Simulation summary

[r2SCAN] Pb2Sn2SeS3 (Fmm2) (remark: doubtful: the cell and its end members may not have kept one structure): PbSnS2–PbSnSe2 mixing energy (Pmm2 endmembers as reference) = 3.450 meV per atom
[LDA] ordered Hf0.5Zr0.5H2 (C2/m), (010) face, film 3.5 angstroms in thickness: DOS within ~0.2 eV of EF = 0.499 states/eV per atom
[HSE06@PBE] LiGaS2 (R3m), (11-20) face, film 7.2 angstroms in thickness: calculated bandgap energy = 4.03 eV [measured: bulk LiGaS2 (orthorhombic Pna21): band gap = 4.15 eV (single crystal, optical absorption)]
[rSCAN] InN, (10-10) face, film 12.4 angstroms in thickness (remark: doubtful: it includes the strain energy of another functional's geometry): surface formation energy = 1.43 J m⁻²
[PBEsol] NiAgAl2 (R-3m): atomic volume = 14.2 Å3/atom
[PBE+D3(BJ)] HfZrTaSe6 (Cm), freestanding sheet, 2 layers thick: energy of cleavage = 0.53 J m⁻²
[MACE-MPA-0 (machine-learned potential)] Zr2Nb3C2N3 (Cm): atomic volume = 11.7 Å3/atom
[HSEsol] Bi3SbAs2Se3Te6, freestanding sheet (remark: doubtful): conduction band minimum below the vacuum level = 5.01 eV